- tetragonal Pb3Ti2O7 (I4/mmm, #139): vdW-DF-cx magnetic moment per atom 0.0 Bohr magnetons per atom
- chalcopyrite cadmium germanium arsenide: HSE06+D3 calculated lowest direct bandgap 0.70 eV, density ρ 5.73 g/cm^3, signed distance to the hull of all other phases (positive above) -11 meV atom⁻¹ [measured: band gap 0.53 eV (chalcopyrite, 298 K), density 5.6 g/cm³ (crystalline state)]
- tetragonal Ag16InGa8Al7Te32 (I-4, #82): hybrid DFT (HSE06) calculated VBM–CBM gap 1.6 eV
- orthorhombic LaPd3Pt2 (Cmmm, #65): DFT-LDA ΔH_f -0.7 eV/atom
- tetragonal CoPt5 (P4/mmm, #123): DFT (r2SCAN) volume 15 Å³/atom
- trigonal MgZn2N2 (P-3m1, #164): DFT (r2SCAN) ΔH_f -0.3 eV/atom
- rhombohedral BaSiF6 (barium fluorosilicate) (R-3m, #166): DFT (r2SCAN) density ρ 4.44 g/cm^3, signed distance to the hull of all other phases (positive above) -159 meV atom⁻¹, E_coh 5.34 eV/atom [measured: density 4.29 g/cm³ (294 K)]
- antifluorite rubidium sulphide: r2SCAN+rVV10 volume 38 Å³/atom [measured: volume 37.31 Å³/atom (diffraction)]
- Fe3B7O13I (R3c): DFT (r2SCAN) ΔH_f -2.2 eV/atom
- luzonite-type InGa3As4: G₀W₀@r2SCAN (with r2SCAN's spin-orbit coupling added) calculated lowest direct G₀W₀ quasiparticle gap including SOC 0.93 eV, calculated G0W0+SOC direct–fundamental gap difference 0.00 eV
- K2NaInSb2 (Cmce): hybrid DFT (HSE06) volume 34 Å³/atom
- BaLaGa3O7 (Cmm2): DFT (r2SCAN) ΔH_f -2.7 eV/atom
- (1 1 2)-oriented orthorhombic K2CuCl5 surface (Pnma, #62): r2SCAN+rVV10 (remark: may be polar) surface energy 0.3 J/m2
- orthorhombic YZr3N4 (Cmmm, #65): DFT (r2SCAN) ΔH_f -1.9 eV/atom
- hexagonal VS (vanadium monosulfide) (P6_3/mmc, #194): DFT (r2SCAN) rigidity modulus 66 GPa, Young modulus 162 GPa
- orthorhombic FeZr23N12 (Pmm2, #25): DFT (r2SCAN) magnetic moment per atom 0.0 Bohr magnetons per atom
- orthorhombic CaRh2O4 (Pnma, #62), compare: elements: RPBE V_RPBE 11.44 Å³/atom, formation energy computed using the RPBE functional -1.229 eV/atom [measured: volume 10.48 Å³/atom (diffraction)]
- orthorhombic LaAlO3 (LAO) (Imma, #74): DFT (r2SCAN) magnetic moment per atom 0.0 Bohr magnetons per atom
- rhombohedral Pd8RuSe15 (R3, #146): r2SCAN+rVV10 magnetic moment per atom 0.0 Bohr magnetons per atom
- Li7TaO6 (P1): TASK calculated VBM–CBM gap 5.8 eV
- Na2NiP2 (Cmcm): DFT (r2SCAN) ΔH_f -0.5 eV/atom
- tetragonal MgHgSi2P4 (I-4, #82), S at an interstitial site (S_i): r2SCAN, against HSE06's band edges donor energy level below the bottom of the conduction band 1.78 eV, depth of the defect's deepest level from the nearer band edge 0.42 eV
- orthorhombic Ac4Pt3Te (Amm2, #38), elements: metals: DFT (r2SCAN) lowest antisite pair formation energy -0.05 eV
- orthorhombic LaNi5Si2 (Immm, #71): DFT (r2SCAN) calculated VBM–CBM gap 0.0 eV
- cubic Bi3In5O12 (Ia-3d, #230): hybrid DFT (HSE06) calculated VBM–CBM gap 3.6 eV
- hexagonal Ti2Nb2SiC3 (P6_3/mmc, #194): DFT (r2SCAN) volume 12 Å³/atom
- SrZn(SeO3)2 (P21/c): G0W0 with spin-orbit coupling calculated VBM–CBM gap 7.2 eV
- orthorhombic Rb2Te3 (Pnma, #62): r2SCAN+rVV10 incompressibility 16 GPa
- Zr5Au3 (P4/mmm): DFT (r2SCAN) rigidity modulus 39 GPa, Young modulus 106 GPa
- CaSc2S4 (Pnma), neutral S vacancy, S-rich: DFT (r2SCAN) defect formation energy 4.1 eV
- orthorhombic MgCd2S3 (Cmc2_1, #36): hybrid DFT (HSE06) calculated lowest direct bandgap 2.94 eV
- (10-116)-oriented rhombohedral Mg4TeSe3 surface (R3m, #160): DFT (r2SCAN) electron affinity E_ea calculated with a semilocal XC functional 3.34 eV, ionisation potential from a semi-local functional 5.56 eV